Simulation summary

Compound & Space group & System & expt. & Method & Remark & Result \\
\hline
ordered K0.5Li0.5PO3 & C2, No. 5 & gap: HSE06, wavelength: 589, thickness: 500 & - & r²SCAN with independent particles and HSE06's gap, at long wavelengths & - & static refractive index in the independent-particle approximation 1.53; zero-frequency birefringence at the independent-particle level 0.025 \\
NpNiB4 & I4/mmm, No. 139 & - & - & r2SCAN meta-GGA & the magnetic order is undecided & maximum magnetic moment on an individual atom 3.37 μ_B; magnetisation μ0M 0.77 T; spin polarization ratio at the Fermi energy (absolute value) 10 % \\
KSnAs & P63mc & - & - & HSEsol & - & magnetization M 0.00 μB/atom \\
CoBrF & I212121 & - & - & r²SCAN+U & - & maximum magnetic moment on an individual atom 2.49 μ_B; magnetisation μ0M 0.00 T; energy gain of the FM state over the most stable alternative spin configuration -16 meV per magnetic atom \\
LaPS & P21/m & - & - & HSE06 hybrid DFT & - & theoretical band-gap energy 0.74 eV \\
Hf2TiS6 & P-31m & - & - & r²SCAN+D4 & - & volume 21.7 Å3/atom \\
Sc2TiPt5 & I4/mmm, No. 139 & - & - & GGA-PBE & - & magnetization M 0.19 μB/atom \\
Tl3Ag5Te4 & Pm, No. 6 & - & - & GGA-PBE & - & formation energy -0.15 eV per atom \\
ScCoH6 & R-3m, No. 166 & - & - & r2SCAN meta-GGA & - & formation energy -0.25 eV per atom \\
Ca7Hg3N2 & Cmmm, No. 65 & - & - & r2SCAN meta-GGA & - & formation energy -0.74 eV per atom \\
MgV3O6 & P1, No. 1 & - & - & r²SCAN+U & - & energy gain of the FM state over the most stable alternative spin configuration 8 meV per magnetic atom \\
SrAs & P-62m, No. 189 & - & - & r2SCAN meta-GGA & - & G 26 GPa; E 66 GPa \\
cesium chromium triiodide & C2/c, No. 15 & - & - & r2SCAN meta-GGA & - & density 4.57 g/cc; energy relative to competing phases -11 meV/atom; atomization energy per atom 2.69 eV per atom \\
Ho4Ni2InGe4 & C2/m & - & volume = 19.50 Å³/atom (293 K, diffraction) & r2SCAN meta-GGA & - & volume 19.4 Å3/atom \\
MnFe3 & P4/mmm, No. 123 & - & - & r2SCAN meta-GGA & - & theoretical band-gap energy 0.00 eV \\
aluminum monotelluride & P6_3/mmc, No. 194 & - & - & rev-vdW-DF2 & - & volume 31.4 Å3/atom \\
Li2Pt & Fm-3m, No. 225 & - & - & r2SCAN meta-GGA & - & magnetization M 0.00 μB/atom \\
MgZrN2 & Fd-3m, No. 227 & - & - & r2SCAN meta-GGA & - & magnetization M 0.00 μB/atom \\
alpha-LiMgP & - & - & - & HSEsol & - & formation energy -0.86 eV per atom \\
Cs2Cd3Te4 & Ibam & - & Cs2Cd3Te4 (phase not stated): density = 5.54 g/cm³ & r²SCAN+rVV10 & - & density 5.42 g/cc; energy relative to competing phases -35 meV/atom; atomization energy per atom 2.60 eV per atom \\
LiOs7Pd2 & P-6m2, No. 187 & - & - & GGA-PBE & - & volume 14.4 Å3/atom \\
Tl2Nb2F11 & I4/mmm, No. 139 & - & - & r2SCAN meta-GGA & - & volume 18.7 Å3/atom \\
Cs5Co2F12 & P4/m, No. 83 & - & - & r²SCAN+U & - & theoretical minimum direct band gap 1.09 eV \\
InVI3 & R3c & - & - & r2SCAN meta-GGA & - & theoretical minimum direct band gap 1.95 eV \\